| compound | space group | system | theory | remark | result | measured |
|---|---|---|---|---|---|---|
| tetragonal Nb1 Ru6 Ta1 | P4/mmm | - | PET-OMAD-S (machine-learned potential) | - | lowest Γ-point phonon frequency excluding acoustic modes (imaginary reported as negative) 114.7 cm^-1 | - |
| tetragonal Al3 Au1 Ni4 | P4/mmm | - | PET-OMat-S (machine-learned potential) | - | enthalpy of formation -0.50 eV atom⁻¹ | - |
| trigonal Co2 Ni1 Si6 | P3̄m1 | - | HSE06 | - | enthalpy of formation -0.38 eV atom⁻¹ | - |
| Cs2Cu2SSe | Amm2 | - | TASK | - | theoretical Eg^dir 2.377 eV | - |
| tetragonal O1 Sb2 Sr4 | I4mm | (001) plane strained biaxially by +2.4% | DD-RSH-CAM | - | theoretical Eg^dir 1.998 eV | - |
| RuRh2In3 | P4/mmm | - | PET-OMat-S (machine-learned potential) | - | ω_max(Γ) of the simulation cell 203.7 cm^-1 | - |
| trigonal Ga3 In3 Sb8 Y2 | P3m1 | - | PET-OMat-S (machine-learned potential) | - | enthalpy of formation -0.21 eV atom⁻¹ | - |
| orthorhombic Ge3 Pt4 Si1 | Pmm2 | - | PBEsol | - | volume 19.6 Å³ per atom | - |
| Cs₂NaFeCl₆ double perovskite | Fm3̄m | shear strain of +2.25% between the [001] and [110] directions | mBEEF | - | largest on-site spin moment 4.044 Bohr magnetons; energy relative to the unstrained structure 0.588 meV/atom; shear stress τ 0.319 GPa | unstrained Cs2NaFeCl6 (Fm-3m): ordered moment 3.4 μB (for Fe, 1.5 K, neutron powder diffraction) |
| rhombohedral Al4 S1 Sb4 Zn1 | R3m | shear strain of +3.38% between the [0001] and [11̄00] directions | HSE06 | - | lowest Γ-point phonon frequency excluding acoustic modes (imaginary reported as negative) 37.60 cm^-1 | - |
| HgZn2Te3 | Imm2 | - | LDA | doubtful: it includes the strain energy of another functional's geometry | enthalpy of formation -0.30 eV atom⁻¹ | - |
| tetragonal Al1 Mg2 Na1 S4 | I4̄2m | (100) plane strained biaxially by +1.2% | DSH | - | theoretical bandgap energy 5.43 eV | - |
| tetragonal Li2 O4 P1 Tl1 | I4̄2m | - | HSE06 | - | effective mass of electrons 0.70 m_e | - |
| triclinic Al2 Cd1 Se1 Te3 | P1 | - | PET-OMat-S (machine-learned potential) | - | volume 32.1 Å³ per atom | - |
| cubic Li1 Pd1 Rh1 Zn1 | F4̄3m | - | r2SCAN | - | volume 13.1 Å³ per atom | - |
| rhombohedral Al2 Cu1 Na1 O4 | R3̄m | periodic 1/1 multilayer | GAM | - | volume 9.8 Å³ per atom | - |
| orthorhombic Ge2 Mo2 Si1 Ti3 W1 | Amm2 | - | TPSS | - | enthalpy of formation -0.52 eV atom⁻¹ | - |
| cubic Al1 Ni1 Sb1 | F4̄3m | - | HSE06 | - | lowest Γ-point phonon frequency excluding acoustic modes (imaginary reported as negative) 207.4 cm^-1 | - |
| cubic Mg1 Mo1 O6 Ra1 Sr1 | F4̄3m | same cell size and shape as BaSrMgMoO₆ | HSE06 | - | theoretical Eg^dir 3.642 eV | - |
| Mg2Sc2Ag3Zn | P-4m2 | - | PET-OMat-S (machine-learned potential) | without LO-TO splitting | highest-frequency Γ mode without LO–TO splitting 235 cm^-1 | - |
| trigonal Cl6 K1 Mg1 P1 | P312 | - | PBEsol | - | GH 8.24 GPa; polycrystalline Young's modulus (Hill) 21.51 GPa; C11 40.59 GPa; C12 18.87 GPa; C13 11.80 GPa | - |
| V2H | C222 | - | r2SCAN | - | enthalpy of formation -0.19 eV atom⁻¹ | - |
| hexagonal As1 C1 Mo1 Ti1 | P6̄m2 | same cell size and shape as TiNbCAs | SCAN | - | average DOS within approximately ±0.2 eV of the Fermi level 0.427 states/eV per atom | - |
| triclinic N1 O2 | P1̄ | pressurized to 8 GPa | SevenNet-l3i5+D3(BJ) (machine-learned potential) | - | lowest Γ-point phonon frequency excluding acoustic modes (imaginary reported as negative) 142.4 cm^-1 | - |
| monoclinic Hf1 O4 Ti1 | P2/c | - | r2SCAN | - | GH 55.40 GPa; polycrystalline Young's modulus (Hill) 152.2 GPa; Poisson's ratio νH in the Hill approximation 0.373; polycrystalline P-wave velocity 6.567 km s⁻¹; vt (polycrystal) 2.952 km s⁻¹ | - |
| rhombohedral Cd2 Pb3 S3 Te2 | R3m | - | vdW-DF | - | effective mass of electrons 0.20 m_e | - |
| tetragonal Cu1 Pt1 Sn2 Sr1 | I4̄m2 | same cell size and shape as SrCuPtGe₂ | r2SCAN | - | ρ × λ parallel to the c axis 11.35 10⁻¹⁶ Ω m² | - |
| monoclinic Ca1 O1 S3 Sb2 | Cm | same cell size and shape as CaIn₂S₃O | PBEsol | - | lowest Γ-point phonon frequency excluding acoustic modes (imaginary reported as negative) -88.70 cm^-1 | - |
| trigonal Al2 Mg2 S3 Te2 | P3̄m1 | (0001) plane strained biaxially by -0.8% | M06 | - | theoretical bandgap energy 3.56 eV | - |
| orthorhombic Cu2 In1 Pd4 Sn1 | Cmmm | - | PBEsol | - | enthalpy of formation -0.43 eV atom⁻¹ | - |
| NbRuGe | P-6m2 | - | SCAN | - | enthalpy of formation -0.47 eV atom⁻¹ | - |
| tetragonal Cs1 K1 Rb2 S2 | P4̄m2 | +1.2% uniaxial deformation along [100] | rev-vdW-DF2 | - | energy relative to the unstrained structure 0.257 meV/atom; axial stress under uniaxial loading (tensile positive) 0.199 GPa | - |